{"formula": "MgZn2WO6", "sg": "R3", "xc": "GW (G₀W₀@HSE06)", "theoretical band gap [eV]": 4.75}
{"formula": "LaAuZnAl2", "sg": "I-4m2", "xc": "PBEsol", "c-axis resistivity–mean free path product [10⁻¹⁶ Ω m²]": 11.94}
{"formula": "B₂CTe", "sg": "#122", "xc": "evGW0@r2SCAN", "theoretical minimum direct band gap [eV]": 0.984}
{"formula": "GeSe", "sg": "#63", "xc": "r2SCAN+rVV10", "theoretical density [g/cc]": 4.802, "mean NN distance [Å]": 2.381, "a [Å]": 3.615, "unit-cell parameter c [Å]": 4.168, "mean bond length between the Ge site and its 4 nearest neighbours [Å]": 2.433, "measured": "GeSe (orthorhombic, Pnma): density 5.6 g/cm³ (298 K)"}
{"formula": "L10 NiFe", "sg": "P4/mmm", "case": "+1.5% uniaxial strain along [100]", "xc": "EAM (force field)", "remark": "without LO-TO splitting", "highest phonon wavenumber at q = 0 (without LO–TO splitting) [1/cm]": 518}
{"formula": "BeCd₃Se₂Te₂", "sg": "#25", "case": "constrained to the BeMg₃Se₂Te₂ lattice", "xc": "r2SCAN", "remark": "without LO-TO splitting", "highest phonon wavenumber at q = 0 (without LO–TO splitting) [1/cm]": 454}
{"formula": "In₄PAs₂Sb", "sg": "#82", "xc": "r2SCAN", "compression modulus [GPa]": 56}
{"formula": "zirconium vanadium nitride Zr₂VN₃", "sg": "#71", "xc": "MACE-MPA-0 (machine-learned potential)", "isotropic shear modulus μ (Hill approximation) [GPa]": 113.3, "VRH Young's modulus [GPa]": 290.8, "Poisson's ratio (Hill)": 0.283, "v_L (polycrystal) [km s⁻¹]": 7.443, "polycrystalline shear wave velocity [km s⁻¹]": 4.096, "Θ_D (elastic) [K]": 606.0}
{"formula": "Mg₆TeS₅", "sg": "#8", "xc": "HSE06+D3(BJ)", "theoretical minimum direct band gap [eV]": 3.389}
{"formula": "Ba₂Cu₂HfSeS₄", "sg": "#12", "xc": "r2SCAN", "volume per atom [Å3/atom]": 23.0}
{"formula": "GeSnO₄", "sg": "#9", "xc": "DD-r2SCANH", "theoretical band gap [eV]": 6.60}
{"formula": "Zr₄ZnSn intermetallic", "sg": "#97", "xc": "PET-OMat-S (machine-learned potential)", "compression modulus [GPa]": 100}
{"formula": "Ta2WCN2", "sg": "Pm", "xc": "HSE06", "volume per atom [Å3/atom]": 11.2}
{"formula": "Mg₂Pd₂Ga intermetallic", "sg": "#71", "xc": "PET-OMat-S (machine-learned potential)", "remark": "without LO-TO splitting", "highest phonon wavenumber at q = 0 (without LO–TO splitting) [1/cm]": 273}
{"formula": "Ru3CuAl2", "sg": "P3m1", "xc": "r2SCAN+SOC", "D(E) averaged from about 0.2 eV below to about 0.2 eV above E_F [states/eV per atom]": 0.870}
{"formula": "BaCaS₂O₈", "sg": "#148", "xc": "r2SCAN+D4", "volume per atom [Å3/atom]": 13.7}
{"formula": "cobalt nickel arsenide CoNiAs", "sg": "#129", "xc": "vdW-DF2", "remark": "doubtful: the average over energy may be far from the value at the Fermi level itself, and can even change the other way", "D(E) averaged from about 0.4 eV below to about 0.4 eV above E_F [states/eV per atom]": 0.857}
{"formula": "Sr2Cr2OTe2F2", "sg": "I4/mmm", "case": "at 12 GPa", "xc": "PBEsol+SOC", "D(E) averaged from about 0.2 eV below to about 0.2 eV above E_F [states/eV per atom]": 0.433, "largest on-site spin moment [μB]": 3.211, "largest single-atom μ_orb (magnitude) [μB]": 0.006}
{"formula": "wurtzite BN", "case": "[11-20] axis strained uniaxially by -1.2%", "xc": "GFN1-xTB (tight binding)", "volume per atom [Å3/atom]": 5.9, "measured": "unstrained BN (F-43m): volume 5.91 Å³/atom (diffraction)"}
{"formula": "Cd3Hg2S3Se2", "sg": "R3m", "xc": "HLE17", "hole effective mass m_h* harmonically averaged over directions [m0]": 0.281}
{"formula": "Pd10ZnHg", "sg": "C2/m", "xc": "PBEsol", "volume per atom [Å3/atom]": 14.8}
{"formula": "Na₃HF₂", "sg": "#164", "xc": "r2SCAN", "volume per atom [Å3/atom]": 12.6}
{"formula": "molybdenum tungsten germanide MoWGe₄", "sg": "#65", "xc": "HSE06", "D(E) averaged from about 0.4 eV below to about 0.4 eV above E_F [states/eV per atom]": 0.125, "highest zone-center phonon frequency of the computed cell [1/cm]": 280.6, "enthalpy of mixing ΔH_mix from the I4/mmm end members WGe₂ and MoGe₂ [meV per atom]": -2.280}
{"formula": "AgHg2GaTe4", "sg": "I-42m", "xc": "r2SCAN0", "theoretical band gap [eV]": 1.42}
{"formula": "Sc₃Zr intermetallic", "sg": "#65", "xc": "r2SCAN", "volume per atom [Å3/atom]": 24.2}
{"formula": "NbVPt₈ intermetallic", "sg": "#65", "xc": "PET-OMat-S (machine-learned potential)", "volume per atom [Å3/atom]": 15.6}
{"formula": "CdMgSSe", "sg": "#8", "xc": "PBEsol", "remark": "doubtful", "hole effective mass m_h* harmonically averaged over directions [m0]": 0.424}
{"formula": "magnesium cadmium selenide MgCd₂Se₃", "sg": "#36", "xc": "WC", "remark": "without LO-TO splitting", "highest phonon wavenumber at q = 0 (without LO–TO splitting) [1/cm]": 290}
{"formula": "rubidium indium oxide RbInO₂", "sg": "#160", "case": "constrained to the KInO₂ lattice", "xc": "r2SCAN", "theoretical band gap [eV]": 3.17}
{"formula": "ZnAl₂Se₃S", "sg": "#8", "xc": "PET-OMat-S (machine-learned potential)", "volume per atom [Å3/atom]": 23.7}
{"formula": "NbSe₂H", "sg": "#160", "xc": "HSE06+D3(BJ)", "volume per atom [Å3/atom]": 15.5}
{"formula": "thallium manganese fluoride TlMnF₆", "sg": "#148", "case": "constrained to the TlCoF₆ lattice", "xc": "r2SCAN", "remark": "doubtful: the run may have ended in a false, metastable or unconverged electronic or spin state; without LO-TO splitting", "highest phonon wavenumber at q = 0 (without LO–TO splitting) [1/cm]": 590}